{"formula": "alpha-PbO2-type TiO2", "case": "under uniaxial strain of +1% in the [001] direction", "xc": "DFT-LDA", "unit-cell parameter a [Å]": 4.485, "lattice constant b [Å]": 5.434, "unit-cell edge length c [Å]": 4.902, "mass density [g cm⁻³]": 4.439, "average distance from each atom to its closest neighbor [Å]": 1.866, "minimum first-shell coordination distance d_min of O [Å]": 1.866, "lab value": "TiO2 (Pbcn): a = 4.531, b = 5.501, c = 4.906 Å (powder, on the paper's own axes); unstrained TiO2 (α-PbO2 type, Pbcn): density = 4350 kg/m³ (theoretical density from unit cell)"}
{"formula": "HfTaNbN3", "sg": "Imm2, orthorhombic", "xc": "DFT (PBEsol)", "unit-cell parameter a [Å]": 3.108, "lattice constant b [Å]": 4.394, "unit-cell edge length c [Å]": 9.497, "mass density [g cm⁻³]": 12.66, "average distance from each atom to its closest neighbor [Å]": 2.181, "minimum first-shell coordination distance d_min of Hf [Å]": 2.166}
{"formula": "Na7GdIn4", "sg": "C2221, orthorhombic", "xc": "PBE+U", "unit-cell parameter a [Å]": 9.011, "lattice constant b [Å]": 13.14, "unit-cell edge length c [Å]": 12.19}
{"formula": "CaGa2GeO6", "sg": "R-3, rhombohedral", "case": "under an applied pressure of 3 GPa", "xc": "DFT (r2SCAN)", "unit-cell parameter a [Å]": 5.006, "unit-cell edge length c [Å]": 16.30, "mass density [g cm⁻³]": 4.903, "average distance from each atom to its closest neighbor [Å]": 1.955, "average nearest-neighbor distance at the 6-coordinate Ge site [Å]": 1.907}
{"formula": "IrPt", "sg": "Cmmm, orthorhombic", "xc": "DFT (r2SCAN)", "unit-cell parameter a [Å]": 2.671, "lattice constant b [Å]": 4.763, "unit-cell edge length c [Å]": 4.753, "mass density [g cm⁻³]": 21.27, "average distance from each atom to its closest neighbor [Å]": 2.671, "min. NN distance for Pt [Å]": 2.671}
{"formula": "ordered Cd0.125Hg0.125Zn0.75S", "sg": "P3m1, trigonal", "xc": "DFT (PBEsol)", "unit-cell parameter a [Å]": 3.857, "unit-cell edge length c [Å]": 25.59, "mass density [g cm⁻³]": 4.846, "average distance from each atom to its closest neighbor [Å]": 2.351, "minimum first-shell coordination distance d_min of Cd [Å]": 2.471, "maximum first-shell Cd–neighbour separation r_max [Å]": 2.493}
{"formula": "CsRb4", "sg": "C2/m", "xc": "DFT-LDA", "unit-cell parameter a [Å]": 22.46, "lattice constant b [Å]": 7.691, "unit-cell edge length c [Å]": 4.716, "mass density [g cm⁻³]": 1.949, "average distance from each atom to its closest neighbor [Å]": 4.636, "conventional-cell β [°]": 96.90}
{"formula": "FeMnPdNi", "sg": "Pmmm, orthorhombic", "case": "under uniaxial strain of -1% in the [010] direction", "xc": "DFT (PBE)", "unit-cell parameter a [Å]": 3.657, "lattice constant b [Å]": 3.750, "unit-cell edge length c [Å]": 3.822, "mass density [g cm⁻³]": 8.742, "average distance from each atom to its closest neighbor [Å]": 2.619, "minimum first-shell coordination distance d_min of Mn [Å]": 2.619}